{"compound": "LaY3Ag4O4", "space_group": "I4mm, No. 107", "method": "r2SCAN meta-GGA", "E_form [eV atom⁻¹]": -2.2}
{"compound": "Mg2Zn3Al2", "space_group": "C2/m, No. 12", "system": "(110)-oriented surface, 11.1 Å film", "method": "r2SCAN meta-GGA", "E_vac − EF [eV]": 3.6}
{"compound": "ScIrGa", "space_group": "Pnma, No. 62", "system": "(100)-oriented surface, 6.3 Å film", "method": "DFT-LDA", "remark": "doubtful: it includes the strain energy of another functional's geometry", "E_surf [J/m²]": 1.9}
{"compound": "ordered WS1.5Se0.5", "space_group": "Imm2, No. 44", "system": "neutral selenium vacancy defect, 24-atom cell", "method": "HSE06+D3(BJ)", "calculated widest DOS gap near the Fermi level EF [eV]": 1.011, "calculated energy of the lowest unoccupied state relative to the highest occupied state [eV]": 1.011}
{"compound": "C4N2H12Br", "space_group": "P21/c", "method": "r2SCAN meta-GGA", "mean bond length at the Br site for 3-fold coordination [Å]": 2.398}
{"compound": "two-layer pseudowollastonite (CaSiO3)", "system": "calcium-site barium (site 2 of 2), 1 in 6", "method": "r2SCAN meta-GGA", "lattice parameter along the a axis [Å]": 11.88, "b-axis length [Å]": 7.030, "cell parameter along the c axis [Å]": 10.69, "average bond length at the dopant site (8 nearest neighbors) [Å]": 2.717, "per-atom volume change ΔV/V0 [%]": 5.124}
{"compound": "Ni2AgCuIn2", "space_group": "P3m1, No. 156", "method": "DFT-LDA", "E_form [eV atom⁻¹]": 0.0}
{"compound": "Y5PdTe4", "system": "film, in (110) orientation,, about 13 Å thick (on the ordered crystal's own axes), with Se for the outermost Te", "method": "HSE06 hybrid DFT", "calculated band gap [eV]": 0.0}
{"compound": "Ir7NiGe4", "space_group": "C2/m", "method": "DFT (PBEsol)", "cell volume per atom [Å^3/atom]": 14}
{"compound": "Ca2Ir2Al3", "space_group": "C2/m, No. 12", "system": "neutral calcium vacancy defect, 28-atom cell", "method": "OFR2", "average DOS within approximately ±0.4 eV of the Fermi level [states/eV per atom]": 0.479}
{"compound": "Pt2CuAl", "space_group": "P4/mmm, No. 123", "system": "aluminum-site zinc, 1 in 8", "method": "HSE06 hybrid DFT", "substitution energy E_sub [eV]": 1.2}
{"compound": "SnSi3C2Ge2", "space_group": "Pm, No. 6", "system": "neutral silicon vacancy defect (site 3 of 6), 32-atom cell", "method": "r2SCAN meta-GGA", "average outward displacement of the defect's nearest neighbors [Å]": -0.339, "largest displacement of a host atom [Å]": 0.796}
{"compound": "MnCo4Ga5", "space_group": "P4/mmm, No. 123", "method": "DFT (PBEsol)", "magnetization M [μB per atom]": 0.2}
{"compound": "In2Ga4Te5Se", "system": "neutral selenium antisite on the tellurium site (site 5 of 5) in a sheet, 36-atom cell, from the pure elements", "method": "HSE06 hybrid DFT", "formation energy [eV]": -0.4}
{"compound": "V2Ni3", "space_group": "Cmcm, No. 63", "system": "(001)-oriented surface, 8.2 Å film", "method": "r2SCAN meta-GGA", "average DOS within approximately ±0.2 eV of the Fermi level [states/eV per atom]": 0.991, "DOS spin polarization near EF [%]": 20.41, "maximum atom-resolved spin moment [Bohr magnetons]": 1.338}
{"compound": "InGa3Al2N6", "space_group": "C2, No. 5", "method": "DFT (PBEsol)", "E_form [eV atom⁻¹]": -0.7}
{"compound": "RuCoNi", "space_group": "C2/m, No. 12", "system": "(100)-oriented surface, 10.5 Å film", "method": "r2SCAN meta-GGA", "average nearest-neighbor distance [Å]": 2.475, "slab thickness d between the centres of the outermost atoms [Å]": 8.668, "smallest interatomic separation [Å]": 2.422}
{"compound": "Nb3Si2", "space_group": "P4/mbm, No. 127", "system": "niobium-site chromium (6-fold site), 1 in 18", "method": "DFT (PBEsol)", "substitution energy E_sub [eV]": 1.6}
{"compound": "FePt5", "space_group": "P4/mmm", "method": "DFT-LDA", "average DOS within approximately ±0.2 eV of the Fermi level [states/eV per atom]": 1.360, "DOS spin polarization near EF [%]": 6.42, "maximum atom-resolved spin moment [Bohr magnetons]": 2.826}
{"compound": "Cs2ZrCl6", "space_group": "Fm-3m", "measured": "Cs2ZrCl6 (Fm-3m): optical gap = 4.77 eV (nanostructure, UV-visible absorption onset)", "method": "HSE06 hybrid DFT", "calculated widest DOS gap near the Fermi level EF [eV]": 4.949, "calculated energy of the lowest unoccupied state relative to the highest occupied state [eV]": 4.949}
{"compound": "ordered HfS1.75Se0.25", "space_group": "Cm, No. 8", "system": "2D sheet, 1 layer", "method": "r²SCAN+D3(BJ)", "remark": "doubtful", "effective mass of electrons [mₑ]": 0.46}
{"compound": "Sn6SiO8", "space_group": "F-43m", "system": "Mn substituting for Sn, 16.7% Mn", "method": "r²SCAN0", "calculated widest DOS gap near the Fermi level EF [eV]": 2.412, "calculated energy of the lowest unoccupied state relative to the highest occupied state [eV]": 2.412, "total magnetization of the cell [Bohr magnetons]": 5, "maximum atom-resolved spin moment [Bohr magnetons]": 4.575}
{"compound": "half-Heusler LuPdBi", "space_group": "F-43m, No. 216", "method": "DFT (PBEsol)", "calculated band gap [eV]": 0.0}
{"compound": "Ta3Mo2Rh", "system": "film, in (010) orientation,, about 13 Å thick ({110} on the underlying cubic axes), with Cr for the outermost Mo", "method": "HSE06 hybrid DFT", "calculated band gap [eV]": 0.0}